Calculated properties

Formula; Symmetry; System; measured; Theory; Remark; Result
KMnF3; I4/mcm; -; KMnF3 (Pnma): ordered moment = 4.8 μB (for Mn, give or take 0.2, at 10 K, by neutron diffraction, on a powder); r2SCAN; -; highest spin moment of any atom 4.382 Bohr magnetons
CaNi4Ge6; I-42m; (001) surface, 8.7 Å film; -; PBEsol; -; DOS near EF (about ±0.2 eV) 0.459 states/eV per atom
Ta2NbWC2; P3m1; -; -; r2SCAN; -; ΔEf -0.54 eV/atom
hexagonal Sc3Ru2NiSn3(10-10); P-62m; film 6.4 angstroms in thickness; -; HSE06; -; DOS near EF (about ±0.2 eV) 0.696 states/eV per atom
Ca3MnNiO6; R-3c; neutral Mn vacancy, 44-atom cell; -; EV93; not the ground state; "net spin magnetic moment per cell 14.99 Bohr magnetons; highest spin moment of any atom 2.619 Bohr magnetons"
orthorhombic Cd3HgSe2S2; Amm2; -; -; MS2; -; computed energy band gap 0.55 eV
trigonal Mg2Al2S2Se3; P-3m1; two-dimensional crystal, thickness 1 layer; -; rMGGAC; -; E_vac − E_CBM 2.65 eV
cristobalite-type GeO2; P41212; Se replacing O, 1/16 substitution; -; HSE06; -; "unit cell dimension c 7.361 Å; mean distance between the dopant and its 2 nearest neighbours 2.306 Å; ΔV/V (per-atom volumes) 7.471 %"